{"formula": "monoclinic AlIn2YN4", "sg": "P2/m", "xc": "GW (G0W0 from PBEsol)", "calculated lowest direct band-gap energy E_dir [eV]": 1.553}
{"formula": "alpha-quartz SiO2", "sg": "P3221", "case": "+3% uniaxial strain along [0001], other dimensions held", "experiment": "unstrained SiO2 (P42/mnm): optical gap = 8.75 eV (single crystal, 290 K, optical absorption threshold)", "xc": "GLLB-SC", "calculated lowest direct band-gap energy E_dir [eV]": 9.770}
{"formula": "monoclinic selenium disulphide", "sg": "C2", "case": "ε_biax = -1% in the (010) plane", "xc": "GW (G0W0 from PBE)", "calculated lowest direct band-gap energy E_dir [eV]": 2.529}
{"formula": "monoclinic SnGeSb4Te8", "sg": "Cm", "xc": "PBEsol0", "remark": "doubtful: the step to a band edge, which was taken from another method's bands, may not hold here", "calculated lowest direct band-gap energy E_dir [eV]": 1.108}
{"formula": "H-lanthanum orthoborate", "sg": "P21/m", "case": "under uniaxial strain of +1% in the [001] direction", "xc": "HSE06", "calculated lowest direct band-gap energy E_dir [eV]": 6.527}
{"formula": "cubic AlSrLi3Te4", "sg": "P-43m", "case": "+2% biaxial (001) strain at constant perpendicular cell length", "xc": "PBEsol", "calculated lowest direct band-gap energy E_dir [eV]": 1.139}
{"formula": "orthorhombic TaScBa2O6", "sg": "Pmm2", "experiment": "TaScBa2O6 (Fm-3m): band gap = 4.66 eV (powder, diffuse reflectance)", "xc": "HSE06", "calculated lowest direct band-gap energy E_dir [eV]": 2.887}
{"formula": "trigonal Sc2Te2ClI", "sg": "P3m1", "xc": "GW (G0W0 from PBEsol)", "calculated lowest direct band-gap energy E_dir [eV]": 2.589}
{"formula": "orthorhombic RuTeSe", "sg": "Pmn21", "xc": "HSE06", "calculated lowest direct band-gap energy E_dir [eV]": 1.840}
{"formula": "rhombohedral Tl3AsS3", "sg": "R3m", "xc": "GW (G0W0 from PBE)", "calculated lowest direct band-gap energy E_dir [eV]": 1.299}
{"formula": "tetragonal InSc4N5", "sg": "I4/mmm", "xc": "r²SCAN", "calculated lowest direct band-gap energy E_dir [eV]": 0.582}
{"formula": "alpha-quartz GeO2", "sg": "P3121", "experiment": "band gap = 6.6 eV (hexagonal, quartz type)", "xc": "HSE06@PBE", "calculated lowest direct band-gap energy E_dir [eV]": 5.131}
{"formula": "trigonal lanthanum scandium oxide", "sg": "P3m1", "case": "under an applied pressure of 4 GPa", "experiment": "LaScO3 (Pnma) at ambient pressure: band gap = 6.0 eV (onset of optical conductivity)", "xc": "HSE06", "calculated lowest direct band-gap energy E_dir [eV]": 5.382}
{"formula": "Ge3Si3N8", "sg": "P-6", "case": "+3% biaxial strain in the (0001) plane", "xc": "HSE06@PBE", "calculated lowest direct band-gap energy E_dir [eV]": 3.956}
{"formula": "rhombohedral diantimony tritelluride", "sg": "R-3m", "case": "ε_biax = -3% in the (0001) plane", "xc": "r2SCAN+rVV10", "calculated lowest direct band-gap energy E_dir [eV]": 0.390}
{"formula": "tetragonal Ti2HfBa3O9", "sg": "P4/mmm", "case": "sheared by +2.25% between the [100] and [001] axes", "xc": "HSE06", "calculated lowest direct band-gap energy E_dir [eV]": 3.209}